Benchmark for YbCu2 (Imma)

### Volume
| source | value | notes |
|---|---|---|
| DFT-r2SCAN | 17.35 Å³/atom | calculated |
| expt. | 18.22 Å³/atom | diffraction |